Simulation summary

Formula, Symmetry, System, observed, Method, Remark, Result
fluorite-type PtAl2, -, "(001) plane strained biaxially by +2%, remaining dimensions unchanged", -, MEAM (force field), without LO-TO splitting, highest phonon wavenumber at q = 0 (without LO–TO splitting) 397 cm-1
ordered W0.75Mo0.25S2, Pmm2, -1.5% equibiaxial strain in (010), -, PBE+D3(BJ), doubtful, effective mass of electrons 0.57 mₑ
ZrTaSnSe6, P3m1, -, -, DFT (LDA), doubtful: it includes the strain energy of another functional's geometry, ΔH_f -0.79 eV atom⁻¹
VNbO4, Cmmm, "-3% uniaxial deformation along [100], cell otherwise fixed", -, DFT-PBEsol, -, computed electronic band gap 0.00 eV
Ge7Si5, P3m1, -, -, SCAN, doubtful: it includes the strain energy of another functional's geometry, ΔH_f 0.04 eV atom⁻¹
TiWAl2, Pmmm, sheared by +4.5% between the [001] and [010] axes, -, DFT-PBE, -, computed electronic band gap 0.00 eV
ordered Hf0.5Zr0.5N, P-6m2, "(0001) plane strained biaxially by +3%, remaining dimensions unchanged", -, DFT (r2SCAN), -, computed electronic band gap 0.00 eV
NaLiSO, P3m1, -, -, LAK, -, ΔH_f -1.21 eV atom⁻¹
Mn3AuZn4, Cmmm, -, -, LAK, -, magnetic moment 1.33 μB per atom
CdBrI, P3m1, -, -, DFT (LDA), -, computed electronic band gap 1.83 eV
Pb4AlRuTa2O12, I4/mmm, -, -, DFT-PBEsol, doubtful, electronic density of states near the Fermi level (within about 0.4 eV) 0.200 states/eV per atom; spin polarization ratio near the Fermi energy -63.56 %
cubic In2Ge2O7, -, -2% equibiaxial strain in (001), "unstrained In2Ge2O7 (C2/m): volume 12.73 Å³/atom (300 K, diffraction)", DFT (r2SCAN), -, cell volume per atom 10.3 Å³ per atom
Ag2PbO2, C2/c, uniaxial [100] strain of -1%, -, HSE06@PBE, -, "computed direct gap E_g,dir 2.739 eV"
monoclinic HfO2, P21/c, "(001) plane strained biaxially by +4.5%, remaining dimensions unchanged", "unstrained HfO2 (monoclinic, P21/c): band gap 6.0 eV (approximate)", vdW-DF-cx, -, computed electronic band gap 3.90 eV
zincblende ZnSe, F-43m, +1% equibiaxial strain in (001), unstrained ZnSe (F-43m): volume 22.76 Å³/atom (diffraction), RPBE, -, cell volume per atom 25.6 Å³ per atom
In, P63/mmc, -, In (I4/mmm): volume 26.02 Å³/atom (diffraction), DFT (LDA), -, cell volume per atom 24.6 Å³ per atom